When HgZn3S3Te (space group #160) (+1.6% uniaxial strain along [1-100]) is calculated with Stillinger-Weber (force field) (remark: without LO-TO splitting), the ω_max(Γ) is 450 1/cm.
When orthorhombic calcium dichloride (space group #58) is calculated with PET-OMAD-S (machine-learned potential) (remark: without LO-TO splitting), the ω_max(Γ) is 248 1/cm.
When B2 TlY is calculated with PET-OMAD-S (machine-learned potential) (remark: without LO-TO splitting), the ω_max(Γ) is 103 1/cm.
We ran r²SCAN on La3CuSnSe7 (space group P63) (-2.4% biaxial strain in the (0001) plane) (remark: without LO-TO splitting) and found that its ω_max(Γ) is 248 1/cm.
We ran EAM (force field) on TaNi3 (space group #221) (remark: without LO-TO splitting) and found that its ω_max(Γ) is 295 1/cm.
We ran PET-OMat-S+D3(BJ) (machine-learned potential) on zirconium trisulphide (ZrS3) (space group #11) (+2% uniaxial strain along [100]) (remark: without LO-TO splitting) and found that its ω_max(Γ) is 516 1/cm. Experiment gives unstrained ZrS3 (P21/m) a highest zone-centre phonon of 530 cm⁻¹ (Raman).
When MoPt3 (space group #139) is calculated with HSE (remark: without LO-TO splitting), the ω_max(Γ) is 190 1/cm.
When Ag2Al (space group #139) is calculated with r²SCAN (remark: without LO-TO splitting), the ω_max(Γ) is 212 1/cm.
When gallium orthotantalate (GaTaO4) (space group #216) is calculated with r2SCAN+D3(BJ)-ATM (remark: without LO-TO splitting), the ω_max(Γ) is 1062 1/cm.
We ran PET-OMAD-S (machine-learned potential) on Al3N2As (space group #156) (remark: without LO-TO splitting) and found that its ω_max(Γ) is 684 1/cm.
We ran GGA-PBEsol on half-Heusler NaMgP (remark: without LO-TO splitting) and found that its ω_max(Γ) is 267 1/cm.
When GePdNi2Si2 (space group P4mm) is calculated with MACE-MPA-0 (machine-learned potential) (remark: without LO-TO splitting), the ω_max(Γ) is 311 1/cm.